Simulation summary

Calculations on Y15MoO18(O2)7 (space group Cm) with DFT-r2SCAN (remark: the magnetic order is undecided) yield a largest atomic moment of 0.41 μB, a magnetisation of 0.02 T and a lead of parallel spins over the best other order of 0.0 meV per magnetic atom. With r2SCAN+rVV10, we obtain for Cs$_2$MnS$_2$ (space group #72) a largest atomic moment of 4.08 μB, a magnetisation of 0.00 T and a lead of parallel spins over the best other order of -161 meV per magnetic atom. With DFT-r2SCAN, we obtain for Y5Pd2Te2 (space group Cmcm) (remark: the magnetic order is undecided) a largest atomic moment of 0.09 μB, a magnetisation of 0.05 T and a size of the spin polarisation at Fermi level of 7 %. With DFT-r2SCAN, we obtain for Co5Al6 (space group Immm) (remark: the magnetic order is undecided) a largest atomic moment of 0.52 μB, a magnetisation of 0.00 T, a size of the spin polarisation at Fermi level of 0.00 % and a lead of parallel spins over the best other order of -3 meV per magnetic atom. With DFT-r2SCAN, we obtain for CoO2 (space group I4/m) a largest atomic moment of 0.65 μB, a magnetisation of 0.00 T and a lead of parallel spins over the best other order of -3 meV per magnetic atom. Calculations on BaCrF$_5$ (space group #19) with r2SCAN+U yield a largest atomic moment of 2.38 μB, a magnetisation of 0.00 T and a lead of parallel spins over the best other order of -1 meV per magnetic atom. With DFT-r2SCAN, we obtain for MnFe$_3$Al$_4$ (space group #123) a largest atomic moment of 3.08 μB, a magnetisation of 0.00 T, a size of the spin polarisation at Fermi level of 0.00 % and a lead of parallel spins over the best other order of -94 meV per magnetic atom. Calculations on Li4Ni3Ti3Sb2O16 (space group P1) with r2SCAN+U yield a largest atomic moment of 1.68 μB, a magnetisation of 0.00 T and a lead of parallel spins over the best other order of -2 meV per magnetic atom. Calculations on Rb2Fe2TiMo6O24 (space group P-1) with r2SCAN+U yield a largest atomic moment of 4.02 μB, a magnetisation of 0.00 T and a lead of parallel spins over the best other order of -3 meV per magnetic atom. Calculations on Ti$_2$Be$_3$Zn (space group #194) with DFT-r2SCAN yield a largest atomic moment of 0.93 μB, a magnetisation of 0.41 T, a size of the spin polarisation at Fermi level of 13 % and a lead of parallel spins over the best other order of 57 meV per magnetic atom. With r2SCAN+rVV10, we obtain for CoGe$_3$S$_8$F$_{48}$ (space group #12) (remark: the magnetic order is undecided) a largest atomic moment of 3.36 μB, a magnetisation of 0.07 T and a lead of parallel spins over the best other order of 0.0 meV per magnetic atom. With r2SCAN+rVV10, we obtain for Ti2V4O9 (space group P-3c1) a largest atomic moment of 1.66 μB, a magnetisation of 0.00 T and a lead of parallel spins over the best other order of -118 meV per magnetic atom. With DFT-r2SCAN, we obtain for CuGa$_8$(BF$_4$)$_7$F$_4$ (space group #1) (remark: the magnetic order is undecided) a largest atomic moment of 0.61 μB, a magnetisation of 0.03 T and a lead of parallel spins over the best other order of -1 meV per magnetic atom. Calculations on Nd$_2$Ni$_5$Rh$_5$ (space group #47) with DFT-r2SCAN (remark: 4f moments left out; the magnetic order is undecided) yield a largest atomic moment of 0.32 μB, a magnetisation of 0.00 T, a size of the spin polarisation at Fermi level of 0.00 % and a lead of parallel spins over the best other order of -1 meV per magnetic atom. Calculations on UPt2Ga (space group Pnma) with DFT-r2SCAN (remark: the magnetic order is undecided) yield a largest atomic moment of 2.19 μB, a magnetisation of 0.38 T, a size of the spin polarisation at Fermi level of 31 % and a lead of parallel spins over the best other order of 3 meV per magnetic atom. Calculations on Ti$_8$W$_2$Ir (space group #12) with DFT-r2SCAN (remark: the magnetic order is undecided) yield a largest atomic moment of 0.22 μB, a magnetisation of 0.00 T, a size of the spin polarisation at Fermi level of 0.00 % and a lead of parallel spins over the best other order of -2 meV per magnetic atom. Calculations on CoSn (space group #191) with r2SCAN+rVV10 (remark: the magnetic order is undecided) yield a largest atomic moment of 0.50 μB, a magnetisation of 0.00 T, a size of the spin polarisation at Fermi level of 0.00 % and a lead of parallel spins over the best other order of -1 meV per magnetic atom. Calculations on alpha-MnAs (space group P63/mmc) with DFT-r2SCAN yield a largest atomic moment of 3.72 μB, a magnetisation of 1.23 T, a size of the spin polarisation at Fermi level of 7 % and a lead of parallel spins over the best other order of 71 meV per magnetic atom. In the lab, it shows an ordered moment of 3.3 μB (for Mn, 4 K, neutron diffraction) and a saturation magnetisation of 0.842 T (hexagonal). Calculations on Mn$_4$Ir$_7$Ge$_6$ (space group #229) with DFT-r2SCAN (remark: the magnetic order is undecided) yield a largest atomic moment of 4.19 μB, a magnetisation of 0.83 T, a size of the spin polarisation at Fermi level of 36 % and a lead of parallel spins over the best other order of 4 meV per magnetic atom. Measurements on Mn4Ir7Ge6 (Im-3m) find an ordered moment of 4.11 μB (for Mn, 10 K, neutron powder diffraction). Calculations on MgIrO$_4$ (space group #14) with DFT-r2SCAN yield a largest atomic moment of 0.76 μB, a magnetisation of 0.00 T, a size of the spin polarisation at Fermi level of 0.00 % and a lead of parallel spins over the best other order of -73 meV per magnetic atom. Calculations on SrCo2V2O8 (space group I41/acd) with r2SCAN+U yield a largest atomic moment of 2.58 μB, a magnetisation of 0.00 T and a lead of parallel spins over the best other order of -14 meV per magnetic atom. With DFT-r2SCAN, we obtain for Ba$_2$YbTaO$_6$ (space group #225) (remark: the magnetic order is undecided) a largest atomic moment of 0.94 μB, a magnetisation of 0.08 T and a lead of parallel spins over the best other order of 0.0 meV per magnetic atom. Calculations on Fe$_5$Ni$_6$Si (space group #12) with DFT-r2SCAN yield a largest atomic moment of 2.98 μB, a magnetisation of 1.57 T, a size of the spin polarisation at Fermi level of 42 % and a lead of parallel spins over the best other order of 73 meV per magnetic atom. With r2SCANh, we obtain for GeV$_4$Se$_8$ (space group #119) (remark: the magnetic order is undecided) a largest atomic moment of 1.87 μB and a magnetisation of 0.00 T. Calculations on MnFe$_2$Ge$_3$ (space group #65) with DFT-r2SCAN yield a largest atomic moment of 2.50 μB, a magnetisation of 0.00 T, a size of the spin polarisation at Fermi level of 0.00 % and a lead of parallel spins over the best other order of -8 meV per magnetic atom. Calculations on monoclinic barium iridate (space group #12) with DFT-r2SCAN (remark: the magnetic order is undecided) yield a largest atomic moment of 0.29 μB, a magnetisation of 0.00 T, a size of the spin polarisation at Fermi level of 0.00 % and a lead of parallel spins over the best other order of -1 meV per magnetic atom. Experiment gives it a net moment of 0.006 μB/atom (a weak ferromagnet's, saturated only at 20 T, at 5 K). Calculations on Zr2Fe (space group I4/mcm) with DFT-r2SCAN yield a largest atomic moment of 2.26 μB, a magnetisation of 0.32 T, a size of the spin polarisation at Fermi level of 29 % and a lead of parallel spins over the best other order of 21.3 meV per magnetic atom. Calculations on La$_3$BeSi$_3$ (space group #44) with DFT-r2SCAN (remark: the magnetic order is undecided) yield a largest atomic moment of 0.22 μB, a magnetisation of 0.00 T, a size of the spin polarisation at Fermi level of 0.00 % and a lead of parallel spins over the best other order of -4 meV per magnetic atom. With DFT-r2SCAN, we obtain for dizirconium carbide (space group #164) a largest atomic moment of 0.08 μB, a magnetisation of 0.00 T, a size of the spin polarisation at Fermi level of 0.00 % and a lead of parallel spins over the best other order of -13 meV per magnetic atom. Calculations on V$_2$SiO$_4$ (space group #12) with r2SCAN+U yield a largest atomic moment of 2.09 μB, a magnetisation of 0.00 T and a lead of parallel spins over the best other order of -240.6 meV per magnetic atom. With DFT-r2SCAN, we obtain for Ni$_3$Pt (space group #47) a largest atomic moment of 0.90 μB, a magnetisation of 0.69 T, a size of the spin polarisation at Fermi level of 74 % and a lead of parallel spins over the best other order of 39 meV per magnetic atom. In the lab, Ni0.75Pt0.25 (alloy) shows a saturation moment per atom of 0.44 μB. With DFT-HSE06, we obtain for Na$_{12}$Co$_4$NbO$_4$(CO$_3$)$_4$(PO$_4$)$_3$ (space group #1) (remark: the magnetic order is undecided) a largest atomic moment of 2.63 μB, a magnetisation of 0.00 T and a lead of parallel spins over the best other order of -2 meV per magnetic atom.